* tetragonal ordered Hf₀.₂₅Zr₀.₇₅Se₂ (space group P4/mmm): MACE-MPA-0 (machine-learned potential) average volume per atom 24 A^3/atom
* MgZn5O6 (space group Cm), +2.4% uniaxial strain along [001]: MACE-MPA-0 (machine-learned potential) average volume per atom 12 A^3/atom
* monoclinic TiPt₃SSe₇ (space group Pm), uniaxial strain ∥ [010]: +0.8%: PBE+D3(BJ) (remark: doubtful: it relaxed to a cell whose proportions differ from the given one's by over 8%) average volume per atom 20 A^3/atom
* vacancy-ordered double perovskite cesium platinum iodide, +0.8% (111) biaxial strain: DFT (r2SCAN) average volume per atom 43 A^3/atom; vs lab value: unstrained Cs2PtI6 (Fm-3m): volume 40.73 Å³/atom (diffraction)
* tetragonal Hf₃SnS₈ (space group I4̄2m): DFT-PBEsol average volume per atom 20 A^3/atom
* orthorhombic SrTaNb₂O₆ (space group Amm2): MACE-MPA-0 (machine-learned potential) average volume per atom 13 A^3/atom
* argutite (germanium dioxide), uniaxial strain ∥ [100]: -0.8%: WC average volume per atom 10 A^3/atom; vs lab value: unstrained GeO2 (P42/mnm): volume 9.26 Å³/atom (diffraction)
* In3P2As (space group Cm), -3% biaxial strain in the (001) plane: GFN1-xTB (tight binding) average volume per atom 26 A^3/atom
* YSc6AlN8 (space group Pmm2): MACE-MPA-0 (machine-learned potential) average volume per atom 12 A^3/atom
* monoclinic Pt₃PdGeSi₃ (space group Pm): SevenNet-0 (machine-learned potential) average volume per atom 16 A^3/atom
* orthorhombic Ta₆ZrC₇ (space group Immm): DFT (r2SCAN) average volume per atom 11 A^3/atom
* trigonal ScAl₄GaN₆ (space group P3m1): DFT-PBEsol average volume per atom 11 A^3/atom
* rutile SnO2 (space group P42/mnm), -1.5% biaxial strain in the (001) plane: PW91 average volume per atom 13 A^3/atom; vs lab value: unstrained SnO2 (P42/mnm): volume 11.91 Å³/atom (diffraction)
* Nb2WMo (space group Pmm2): WC average volume per atom 17 A^3/atom
* GeZn2PSb (space group P4mm): MACE-MPA-0 (machine-learned potential) average volume per atom 22 A^3/atom
* cadmium germanium phosphide chalcopyrite: SevenNet-l3i5 (machine-learned potential) average volume per atom 23 A^3/atom; vs lab value: volume 22.15 Å³/atom (diffraction)
* monoclinic Ge₂Sb₂SeSTe₃ (space group Cm), 4 GPa: PET-MAD-S 1.6 (machine-learned potential) average volume per atom 27 A^3/atom
* LaYAu2Bi4 (space group P4mm), -2% uniaxial strain along [100]: PET-OMat-S (machine-learned potential) average volume per atom 27 A^3/atom
* TaNbP2 (space group Imm2): DFT (r2SCAN) average volume per atom 16 A^3/atom
* orthorhombic magnesium zirconate (space group Amm2): SevenNet-l3i5 (machine-learned potential) average volume per atom 15 A^3/atom
* CePtGa3 (space group I-4m2): WC average volume per atom 19 A^3/atom
* orthorhombic FeNiSSe (space group Pmm2), -2% (001) biaxial strain: rev-vdW-DF2 average volume per atom 17 A^3/atom
* rhombohedral AuAgHg₆ (space group R3̄m): PET-OMat-S (machine-learned potential) (remark: doubtful: it relaxed to a cell whose proportions differ from the given one's by over 8%) average volume per atom 25 A^3/atom
* trigonal Zr₂HfS₆ (space group P3̄m1): SevenNet-0 (machine-learned potential) average volume per atom 20 A^3/atom